Zn2NCl in P3m1, trigonal, +1% (0001) biaxial strain by PBEsol0 -> calculated band gap 1.68 eV; vs observed: unstrained Zn2NCl (Pna21): band gap = 3.21 eV
W2SiGe in Pmmm by PBEsol (remark: doubtful: it includes the strain energy of another functional's geometry) -> formation energy 0.31 eV/atom
MoFeNi2 in Pmmm, orthorhombic, +1% (001) biaxial strain by PBEsol -> net magnetic moment 0.00 μB/atom
ScInN2 in C2/m, +2% biaxial strain in the (001) plane by PBEsol -> calculated smallest direct gap 1.954 eV
Sr2RuNbO6 in I4/m, tetragonal, -1.6% (001) biaxial strain by r2SCAN -> density of states within about 0.2 eV of the Fermi level 0.256 states/eV per atom, spin polarisation near the Fermi level -99.69 %, largest spin moment on one atom 0.799 μB, energy relative to the unstrained cell 6.965 meV/atom, mean in-plane stress, positive in tension -5.415 GPa
rock-salt CaSe in Fm-3m, +2.4% uniaxial strain along [111] by GW (G0W0 from PBE) -> calculated smallest direct gap 4.574 eV; vs observed: unstrained CaSe (Fm-3m): smallest direct gap = 4.9 eV
Sr2NiSn3O9 in Fmm2, orthorhombic by PBE+U -> formation energy -2.24 eV/atom
InAlO3 in Cm, monoclinic by LDA -> volume 10.8 Å³/atom
anti-Ruddlesden-Popper Ca4Sb2O by PBE -> calculated band gap 0.86 eV
VPt7Si5Ge3 in Pm, monoclinic by PBEsol -> mean distance from the V site to its 10 nearest neighbours 2.624 Å
In2AsSb in P3m1 by PBEsol -> volume 31.4 Å³/atom
LiLaSb2O7 in I-4m2 by r2SCAN -> calculated smallest direct gap 0.762 eV
TiSiC2 in P-6m2, hexagonal by r2SCAN+rVV10 -> volume 11.5 Å³/atom
PbCdS2O6 in Pm, monoclinic, +1.5% (001) biaxial strain by PBEsol -> hole mass (harmonic mean over directions) 1.504 m_e, energy relative to the unstrained cell 1.225 meV/atom, mean in-plane stress, positive in tension 1.185 GPa
Al4AsP3 in P-43m by SevenNet-0 (machine-learned potential) (remark: without LO-TO splitting) -> highest zone-center phonon frequency 383 cm-1
CoPd3Si8 in Pmmm, orthorhombic by RPBE -> calculated band gap 0.00 eV
CaIn in Pm-3m, cubic, +1% uniaxial deformation along [111] by PET-MAD-S 1.6 (machine-learned potential) -> energy relative to the unstrained cell 0.751 meV/atom, uniaxial stress, positive in tension 0.825 GPa
HfSi3CGe3 in Pmm2, -1% biaxial strain in the (100) plane by PBEsol -> calculated band gap 0.00 eV
CaPbRu2O6 in Imm2, orthorhombic by MACE-MPA-0 (machine-learned potential) -> volume 12.3 Å³/atom
CeIr5 in P6/mmm, hexagonal by r2SCAN -> lattice constant a 5.261 Å, lattice constant c 4.337 Å, density 17.59 g/cm³, mean distance to the nearest neighbour 2.704 Å, shortest distance from Ir to its first shell of neighbours 2.630 Å, longest distance from Ir to its first shell of neighbours 2.648 Å; vs observed: a = 5.282, c = 4.328 Å (diffraction)
3R-WS2 by HSE06@PBE -> calculated smallest direct gap 2.503 eV; vs observed: smallest direct gap = 2.06 eV (3R, 77 K, A exciton transition energy, exciton binding not added)
Ga3Al3As5Sb in P3m1, -1% biaxial strain in the (0001) plane by r2SCAN -> lowest optical phonon at the zone centre (negative if imaginary) 38.95 cm⁻¹
HfReS2Se2 in P-6m2, +2.4% biaxial strain in the (0001) plane, other dimensions held by LDA -> calculated band gap 0.00 eV
α-GaN, +1.5% (0001) biaxial strain, out-of-plane dimension fixed by PBEsol -> energy relative to the unstrained cell 7.070 meV/atom, mean in-plane stress, positive in tension 6.617 GPa
LaBiIn2O6 in P-3m1, trigonal, -0.8% (0001) biaxial strain by PBEsol -> mean electron effective mass 0.55 m_e
Cu2Sb2Se5, two-dimensional crystal, biaxial strain ε∥ = +1% by PBE -> density of states within about 0.2 eV of the Fermi level 0.662 states/eV per atom, energy relative to the unstrained cell 1.110 meV/atom, mean in-plane stress, positive in tension 1.415 N/m
NaLiMn4S8 in F-43m, cubic, +0.5% (110) biaxial strain by PET-OMat-S (machine-learned potential) -> volume 18.7 Å³/atom
MnRh2Ge in Fm-3m, cubic, with the lattice vectors of MnCo2Ge by PBE -> density of states within about 0.2 eV of the Fermi level 0.516 states/eV per atom, mean Fermi velocity 3.695 10⁵ m/s, spin polarisation near the Fermi level -13.62 %, largest spin moment on one atom 3.472 μB
NiV2O6 in P-1 by PBEsol -> volume 10.5 Å³/atom; vs observed: volume = 10.88 Å³/atom (diffraction)
BiOF in R-3m, rhombohedral, -3.6% (0001) biaxial strain by PBEsol -> volume 14.8 Å³/atom; vs observed: unstrained BiOF (P4/nmm): volume = 14.57 Å³/atom (diffraction)
Sr3Ca3Au2Hg2 in Amm2 by PET-OMAD-S (machine-learned potential) -> bulk modulus 32 GPa
Hf2ZrTiSe8 in P-3m1, trigonal, -2.4% (0001) biaxial strain by r2SCAN+D3(BJ) -> energy relative to the unstrained cell 13.88 meV/atom, mean in-plane stress, positive in tension -3.772 GPa